DFT results

## Cs2SrMgBi2 (space group P2_1/m)
r²SCAN+rVV10 results
mean atomic volume: 40.1 Å^3/atom

## Ba2ScSbO6 (space group Fm-3m)
r2SCAN results
mean atomic volume: 13.9 Å^3/atom

## Mn2SnSb (space group Pmmn)
r2SCAN results
mean atomic volume: 21.1 Å^3/atom

## CsPaO3 (space group P6_3/mmc)
r2SCAN results
mean atomic volume: 20.2 Å^3/atom

## goethite (iron oxyhydroxide) (space group Pnma)
r²SCAN+rVV10 results
mean atomic volume: 8.5 Å^3/atom
expt.: volume 8.55 Å³/atom (298 K, diffraction)

## UCu2P2 (space group P-3m1)
r2SCAN results
mean atomic volume: 16.9 Å^3/atom

## TaCo3 (space group P6_3/mmc)
r2SCAN results
mean atomic volume: 11.9 Å^3/atom
expt.: TaCo3 (Pm-3m): volume 12.36 Å³/atom (diffraction)

## Na2Se2 (sodium diselenide) (space group P6_3/mmc)
r2SCAN results
mean atomic volume: 25.3 Å^3/atom

## V4O7 (tetravanadium heptoxide) (space group R3m)
PBE results
mean atomic volume: 12.6 Å^3/atom
expt.: V4O7 (P-1): volume 9.82 Å³/atom (diffraction)

## ZrCI (space group C2/m)
r²SCAN+rVV10 results
mean atomic volume: 21.2 Å^3/atom

## Li2PtAu (space group Fm-3m)
r²SCAN+rVV10 results
mean atomic volume: 13.1 Å^3/atom

## KAuTe (space group Pmma)
r²SCAN+rVV10 results
mean atomic volume: 32.8 Å^3/atom
expt.: KAuTe (P63/mmc): volume 30.36 Å³/atom (diffraction)